Computed values

GGA-PBEsol predicts that Ti2V3Si4 (P21/c) has a cell volume per atom of 14 Å³ per atom.
GGA-PBEsol predicts that Lu4Sc2IrO12 (P1) has a cell volume per atom of 12 Å³ per atom.
r2SCAN+D3(BJ) predicts that 1T-TiTe2 (P-3m1) has a cell volume per atom of 27 Å³ per atom. Experiment gives it a volume of 26.76 Å³/atom (diffraction).
r2SCAN meta-GGA predicts that Li6NCl3 (P-3m1) has a cell volume per atom of 14 Å³ per atom.
HSE06 hybrid DFT predicts that Z-phase TaCrN (P4/nmm) has a cell volume per atom of 11 Å³ per atom.
r2SCAN meta-GGA gives Ti4MnCo5 (P4/mmm) a cell volume per atom of 13 Å³ per atom.
HSE06 hybrid DFT gives Sr3Pd3Ga2Sn (Amm2) (remark: doubtful: the cells may differ in a second way, such as a distortion that only some of them made, so their differences needn't come from the stated change) a cell volume per atom of 24 Å³ per atom.
r2SCAN meta-GGA gives ordered Mg0.5Hg0.5GaAlS3Se (P1) a cell volume per atom of 23 Å³ per atom.